Compound  Symmetry  System  Theory  Volume [Å³/atom]  measured
ordered Sc₀.₅Ga₀.₅N  #166  -  GGA-PBE  11  -
zinc blende ZnTe  -  uniaxially strained by +3% along [110]  PBE+D3(BJ)  29  unstrained ZnTe (F-43m): volume = 28.22 Å³/atom (diffraction)
ordered ZnGe₀.₂₅Si₀.₇₅N₂  #81  +0.8% (110) biaxial strain  DFT-LDA  10  -
CSi₃  #115  under an applied pressure of 9 GPa  PET-OMAD-S (machine-learned potential)  14  -